DFT (r2SCAN) predicts that Zr₃TiN₄ (zirconium titanium nitride) (R-3m) has a spin polarisation of the current, negative for the minority spin of 0.00 %, a lowest plasma frequency of any direction of 6.71 eV, a highest plasma frequency of any direction of 6.94 eV, a resistivity times mean free path of 8.7 10⁻¹⁶ Ω m², a resistivity times mean free path, along the best axis of 8.6 10⁻¹⁶ Ω m² and a resistivity times mean free path, along the worst axis of 8.7 10⁻¹⁶ Ω m².
DFT (r2SCAN) predicts that BaSe3 (P-421m) has a bulk modulus of 33 GPa.
DFT (r2SCAN) predicts that stannite Cu₂HgGeTe₄ (I-42m) has a density of 6.59 g/cm³, an energy above competing phases of 1 meV/atom and a cohesive energy of 2.80 eV/atom. In experiments on it, the density is 6.743 g/cm³ (tetragonal, calculated from X-ray cell).
DFT (r2SCAN) predicts that O4 S2 Sc4 Se1 (Amm2) has a bulk modulus of 116 GPa.
r2SCAN+U gives BaNi₂F₆ (barium nickel fluoride) (P-31m) a density of 4.48 g/cm³ and an energy above competing phases of 28 meV/atom.
r2SCAN with the gap of HSE06, with independent particles gives YAl₃N₄ (yttrium aluminum nitride) (Cm) a film's extinction coefficient k at 365 nm of 0.00 and a film's refractive index n at 365 nm of 2.36.
DFT (r2SCAN) predicts that CuNi₃O₆ (copper nickel oxide) (Cmmm) has a calculated band gap of 0.00 eV.
Monte Carlo on r2SCAN's valleys predicts that NaSrAs (P-62m) (bands: r2scan, direction: fastest, kelvin: 300, field: 100, length: 50) has a mean velocity of electrons over their first 50 nm at 100 kV/cm of 2.21 10⁷ cm/s and an electron mobility along the field by Monte Carlo of 400 cm²/(V s).
DFT (r2SCAN) gives the (113) surface plane of MnCoB (manganese cobalt boride) (Fmmm) a surface energy of 2.32 J/m².
DFT (PBEsol) gives intermetallic Na₂Sr₂Ag₁₅ (R-3m) a net moment of 0.00 μB per atom.
DFT (r2SCAN) predicts that BaLaCuSe₃ (barium lanthanum copper selenide) (Pnma) has a net moment of 0.00 μB per atom.
HSE06, on the structure from r2SCAN gives Ba4BiAsO (I4mm) an electronic permittivity in HSE06 of 7.84.
DFT (r2SCAN) predicts that intermetallic MnFe₅ (Cmmm) has a density of 7.53 g/cm³, an energy above competing phases of 80 meV/atom, a cohesive energy of 4.35 eV/atom and a states at Fermi level of 0.74 per eV per atom.
Boltzmann equation in r2SCAN predicts that Ba₃Ti₂O₇ (barium titanium oxide) (Fmm2) has a share of the lattice thermal conductivity that is tunnelling between modes at 300 K by the Boltzmann equation in r2SCAN of 11.00 %, a ratio of the best direction's lattice thermal conductivity to the worst's at 300 K by the Boltzmann equation in r2SCAN of 1.80, a lattice thermal conductivity in its worst direction at 300 K by the Boltzmann equation in r2SCAN of 2.81 W/(m K), a mean width of the phonons, as a share of their frequency, at 300 K by the Boltzmann equation in r2SCAN of 3.70 % and a mean lattice thermal conductivity in r2SCAN at 300 K of 4.09 W/(m K).
r2SCAN+rVV10 gives HfZr₂Se₆ (hafnium zirconium selenide) (P-3m1) a net moment of 0.00 μB per atom.
Boltzmann equation in r2SCAN predicts that K₂PbIn₂O₆ (potassium lead indium oxide) (C2/m) has a share of the lattice thermal conductivity that is tunnelling between modes at 300 K by the Boltzmann equation in r2SCAN of 6.34 %, a ratio of the best direction's lattice thermal conductivity to the worst's at 300 K by the Boltzmann equation in r2SCAN of 2.84, a lattice thermal conductivity in its worst direction at 300 K by the Boltzmann equation in r2SCAN of 2.14 W/(m K), a mean width of the phonons, as a share of their frequency, at 300 K by the Boltzmann equation in r2SCAN of 2.29 % and a mean lattice thermal conductivity in r2SCAN at 300 K of 4.67 W/(m K).
DFT (r2SCAN) gives ScTi2Ga4 (I4/mmm) a density of 5.92 g/cm³, an energy above competing phases of -7 meV/atom, a cohesive energy of 4.11 eV/atom and a states at Fermi level of 0.49 per eV per atom.
Boltzmann equation in r2SCAN, with Te's mass set to 95.2 predicts that Cu2Al2Te3Se (C2) (temperature: 300, mass of: Te, mass: 95.2) has a share of the lattice thermal conductivity that is tunnelling between modes at 300 K by the Boltzmann equation in r2SCAN, with one element's mass changed of 1.23 %, a share of the heat-carrying phonons' scattering that is by four-phonon collisions at 300 K by the Boltzmann equation in r2SCAN, with one element's mass changed of 12.9 %, a free path beyond which half of the heat is carried at 300 K by the Boltzmann equation in r2SCAN, with one element's mass changed of 147.1 nm, a lattice thermal conductivity along a at 300 K by the Boltzmann equation in r2SCAN, with one element's mass changed of 7.46 W/(m K), a lattice thermal conductivity along b at 300 K by the Boltzmann equation in r2SCAN, with one element's mass changed of 6.44 W/(m K) and a lattice thermal conductivity along c at 300 K by the Boltzmann equation in r2SCAN, with one element's mass changed of 7.14 W/(m K).
r2SCAN+rVV10 gives Ga2As2Te5 (P-3m1) a density of 6.37 g/cm³, an energy above competing phases of 131 meV/atom, a cohesive energy of 2.82 eV/atom and a states at Fermi level of 0.53 per eV per atom.
DFT (r2SCAN) predicts that TiNbAlC (P-3m1) has a shear modulus of 124 GPa and a Young's modulus of 297 GPa.
hybrid DFT (HSE06) predicts that CuCo₄InTe₈ (copper cobalt indium telluride) (F-43m) (remark: without spin-orbit coupling) has a calculated band gap of 0.28 eV.
hybrid DFT (HSE06) gives wurtzite LaN a calculated band gap of 2.17 eV.
DFT (r2SCAN) gives Sc₅Si₄ (scandium silicide) (P4₁2₁2) an energy of formation of -0.83 eV per atom.
r2SCAN+rVV10 gives the (211) surface plane of O2 Po1 (Fm-3m) (remark: perhaps lowered by a distortion) a surface energy of 0.84 J/m².
HSEsol predicts that chalcopyrite ZnSiAs₂ (I-42d) has a static permittivity of 11.8.
perturbation theory (r2SCAN) gives Ge8 S1 Se7 (P-1) an electronic permittivity, as AMSET was given it of 12.4.
hybrid DFT (HSE06) gives Cu2 S2 Se1 Sn1 (Cc) an energy of formation of -0.43 eV per atom.
vdW-DF3-opt2 gives ilmenite-type ZnTiO3 (R-3) a net moment of 0.00 μB per atom.
DFT (r2SCAN) predicts that Ge1 Mg1 O6 Te1 (P-31c) has a lattice thermal conductivity in its best direction at 300 K by the Boltzmann equation in r2SCAN of 14.66 W/(m K).
DFT (r2SCAN) predicts that intermetallic CaAuIn₂ (Cmcm) has a volume of 23.6 Å³ per atom. As measured, it has a volume of 23.29 Å³/atom (diffraction).
DFT (r2SCAN) gives B1 La6 N3 O6 (Cmc2₁) (temperature: 300) a lattice thermal conductivity along c at 300 K by the Boltzmann equation in r2SCAN of 1.68 W/(m K).
ensemble Monte Carlo (on r2SCAN's valleys corrected by HSE06) gives HgIn₂Se₄ (mercury indium selenide) (I-4) a fall of the electrons' velocity between the field of its maximum and twice that field of 30 %, a maximum drift velocity of electrons of 1.58 10⁷ cm/s, a field at which electrons reach 90% of their maximum velocity of 17 kV/cm, an electron mobility along the field by Monte Carlo of 830 cm²/(V s), a field at the electrons' peak velocity of 22 kV/cm and a mean energy of electrons at 100 kV/cm of 1.044 eV.